Simulation summary

- SrRu2IrGa4 (#166): r2SCAN a 4.214 Å, lattice constant c 27.80 Å
- scandium monosulfide (ScS) (#194), In replacing Sc (InSc), 1 of 16 replaced: optB88-vdW (remark: doubtful: it includes the strain energy of another functional's geometry) substitutional energy 4.28 eV
- Na3CoO2 (100) surface (#136), film thickness 9.3 Å: HSE06 maximum local spin moment 1.873 Bohr magnetons
- YScAgCu (#99): LDA calculated band-gap energy 0.00 eV
- Hf4Zr10Ta2ON15 (P1): SCAN+rVV10 near-Fermi-level density of states (DOS, window half-width ≈ 0.4 eV) 0.273 states/eV per atom
- TaPtAl (110) surface (#216), film thickness 10.6 Å: WC calculated band-gap energy 0.00 eV
- Y5PdIn4 (110) surface (#123), film thickness 7.4 Å: LDA electron work function 3.32 eV
- Zr4NbC5 (#139): r²SCAN+rVV10 near-Fermi-level density of states (DOS, window half-width ≈ 0.4 eV) 0.206 states/eV per atom
- Sr4BiSbO (Cmcm): r2SCAN Sb–neighbour distance averaged over the 9 closest atoms 3.502 Å
- Au7AgIn2Sn2 (#12): r²SCAN+SOC near-Fermi-level density of states (DOS, window half-width ≈ 0.4 eV) 0.352 states/eV per atom
- W5S7Se3 (Cm), sheet, 1 layer: HSE06+D3(BJ) (remark: doubtful) E_vac − E_CBM 3.58 eV
- zinc telluride (ZnTe) (#216), (110) surface plane, film thickness 12.8 Å: r2SCAN ionisation energy 5.41 eV; vs expt.: ionisation energy 5.76 eV ((110) face)
- Ta3NbO10 (P1), neutral O vacancy (site 8 of 10), 28-atom cell, from the pure elements: r2SCAN formation energy 6.57 eV
- TaPd2 (#71), Sn replacing Ta (SnTa), 1 of 9 replaced: optB88-vdW near-Fermi-level density of states (DOS, window half-width ≈ 0.4 eV) 0.581 states/eV per atom
- Ni2GaP, (010)-oriented slab, slab thickness of about 8 Å, indexed in the ordered cell, P atoms nearest the surface replaced with Sb: LDA electron work function 4.80 eV
- Cu2GaAl3 (#115), Au replacing Cu (AuCu), 1 of 8 replaced: HSE06 near-Fermi-level density of states (DOS, window half-width ≈ 0.4 eV) 0.247 states/eV per atom
- K2CdCl4 (100) surface (#12), film thickness 22.9 Å: HISS calculated smallest valence-to-conduction band gap at the same k-point 5.969 eV
- Ir3Ni7 (C2/m), neutral Ni vacancy (site 2 of 4), 30-atom cell, Ir-rich: mBEEF (remark: doubtful: it includes the strain energy of another functional's geometry) formation energy 1.97 eV
- Au4Cu2LiZn2 (#12): vdW-DF3-opt1 formation energy -0.22 eV/atom
- TiMnSb (#62): r²SCAN+rVV10 (remark: doubtful) near-Fermi-level density of states (DOS, window half-width ≈ 0.4 eV) 0.475 states/eV per atom, spin polarization P close to the Fermi level -44.30 %, maximum local spin moment 3.474 Bohr magnetons
- VNbO4 (Pbcn), (010) surface, 5.7 Å film: r2SCAN maximum local spin moment 1.482 Bohr magnetons, near-Fermi-level density of states (DOS, window half-width ≈ 0.2 eV) 0.106 states/eV per atom, spin polarization P close to the Fermi level 100 %
- antiferrodistortive strontium titanate, Rh replacing Sr (RhSr), 1 of 8 replaced: HSE06 calculated largest eigenvalue gap in the neighborhood of the Fermi level 2.787 eV, calculated gap between the highest occupied and lowest unoccupied levels 2.787 eV, total magnetic moment per cell 3 Bohr magnetons, maximum local spin moment 2.374 Bohr magnetons; vs expt.: undoped SrTiO3 (perovskite, I4/mcm): band gap 3.22 eV (single crystal, 8 K, photoluminescence)
- Rb2MgCdF6 (P4/mmm), Zn substituting for Cd, 1 in 4: r2SCAN substitutional energy -0.52 eV
- YSc2PtGa3Ge2 (#38): HSE06 near-Fermi-level density of states (DOS, window half-width ≈ 0.4 eV) 0.355 states/eV per atom